According to r2SCAN meta-GGA, a (110) slab of HfN2Zn [No. 33] has an ionization potential of 4.54 eV.
At the r2SCAN meta-GGA level, a neutral S vacancy (VS) in Ba3S5Si [No. 62] shows a change of the net moment by a vacancy of 0.00 μB.
At the r2SCAN+rVV10 level, AsCoLi [No. 129] shows a shear modulus of 44 GPa and a Young's modulus of 110 GPa.
At the HSE06 hybrid DFT level, Be2Se3Zn [No. 9] shows a calculated least direct gap of 3.82 eV, a calculated band gap with spin-orbit coupling of 3.39 eV, a density of 4.69 g/cm³ and an energy above competing phases of 18 meV/atom.
According to HSE06 with spin-orbit coupling, Ag2HgSSe3Si [No. 1] has a calculated band gap of 1.69 eV.
At the the study of a defect (r2SCAN, along one configuration coordinate) level, Zn incorporated on the In sublattice (ZnIn) in bixbyite In2O3 [No. 206] shows a width of the defect's emission band at half its height, at 300 K of 0.53 eV and a defect's Huang-Rhys factor of 11.7.
According to r2SCAN meta-GGA, BaCa2Zn [No. 99] has a bulk modulus of 19 GPa.
According to the study of a defect (r2SCAN, against HSE06's band edges), Sn incorporated on the Bi sublattice (SnBi) in Aurivillius-phase Bi2O9SrTa2 [No. 36] has a defect's formation energy in mid-gap, under the growth that favours it of 1.04 eV.
According to OFR2, Ge4Hf5 [No. 62] has a volume of 18.3 Å³ per atom.
According to r2SCAN meta-GGA, Lu2NdNi9 [No. 166] has a root-mean-square Fermi velocity of 2.36 10⁵ m/s, a plasma frequency along a of 2.72 eV, a plasma frequency along b of 2.72 eV and a plasma frequency along c of 2.82 eV.
Measurements on Ni2ZrGa (Fm-3m) find a volume of 14.21 Å³/atom (diffraction). At the r2SCAN meta-GGA level, Heusler Ni2ZrGa [Fm-3m] (no spin) shows a volume of 13.9 Å³ per atom.
According to DFT (PBEsol), Ga5IrU [No. 123] has a density of 10.52 g/cm³, an energy above competing phases of -98 meV/atom and a states at Fermi level of 0.35 per eV per atom.
According to r2SCAN+rVV10, a (01-15) slab of F48Se7Ta [No. 148] has a surface energy of 0.07 J/m².
According to r2SCAN+rVV10, AsIn3Se2Te [No. 8] has a density of 5.39 g/cm³, an energy above competing phases of 22 meV/atom and a cohesive energy of 3.20 eV/atom.
At the r2SCAN meta-GGA level, ZrCuSn2 [P4/nmm] shows an energy of the cheapest swap of two unlike atoms of 1.27 eV.
At the r2SCAN meta-GGA level, ordered Mn3Ge0.5Si0.5 [No. 12] (remark: 75% if the elements aren't told apart) shows a share of the equilibrium shape on its main form of face of 41 %.
According to r2SCAN meta-GGA, Co3Cs2S4 [No. 72] has a shear modulus of 20 GPa and a Young's modulus of 50 GPa.
According to r2SCAN meta-GGA, a (111) slab of Cr2O4Zn [No. 227] has an adsorption energy of whole NH3 in r2SCAN of -1.82 eV.
At the r2SCAN meta-GGA level, HfTa5C5 [C2/m] shows a volume of 12.1 Å³ per atom.
At the r2SCAN meta-GGA level, C4Nb3Zr [No. 166] shows an energy of formation of -0.74 eV per atom.
At the DFT (PBEsol) level, stannite-type CdCu2Se4Sn shows a net moment of 0.00 μB per atom.
When O7Ti2Y2 (Fd-3m) is measured, the bulk modulus is 170.7 GPa (single crystal, resonant ultrasound spectroscopy). According to r2SCAN meta-GGA, pyrochlore O7Ti2Y2 has a bulk modulus of 204 GPa.
In the lab, KS2Sb (C2/c) shows a density of 3.26 g/cm³ (monoclinic, X-ray density). According to r2SCAN meta-GGA, KS2Sb [No. 15] has a density of 3.13 g/cm³, an energy above competing phases of -30 meV/atom and a cohesive energy of 3.18 eV/atom.
According to r2SCAN+rVV10, B2O6Tl2Zr [No. 166] has a density of 6.67 g/cm³, an energy above competing phases of -3 meV/atom and a cohesive energy of 6.12 eV/atom.
At the r2SCAN meta-GGA level, interstitial Zn (Zn_i) in AsCuMn [No. 62] shows a volume that one added Zn atom takes up of 37.8 Å³ and a change of the cell's net moment with one Zn atom added of 0.03 μB.
According to DFT (PBEsol), GeLa2Ni2 [No. 71] (compare: mixture) has a volume in PBEsol of 19.46 Å³ per atom and a formation energy in PBEsol of -0.562 eV per atom.
According to the study of a defect (r2SCAN, against HSE06's band edges), Pb incorporated on the Ga sublattice (PbGa) in BGa7N8 [No. 8] has a defect's formation energy in mid-gap, under the growth that favours it of 3.62 eV.
According to r2SCAN+rVV10, Ac5Te7 [No. 12] has a net moment of 0.00 μB per atom.
According to r2SCAN meta-GGA, alpha-Al2O3 [R-3c] has a hole self-trapping energy of 0.805 eV and a depth of the self-trapped hole's level of 2.33 eV.
According to the study of a defect (r2SCAN, against HSE06's band edges), interstitial Cu (Cu_i) in CoSSb [No. 198] has a defect's formation energy in mid-gap, under the growth that favours it of 3.02 eV and an interstitial's formation energy in mid-gap, from its element of 2.61 eV.
According to r2SCAN+rVV10, a (111) slab of Ag3BiSe4 [No. 12] has a work function of 4.77 eV.
At the r2SCAN+rVV10 level, HfO3Sr [No. 62] shows a volume of 13.5 Å³ per atom.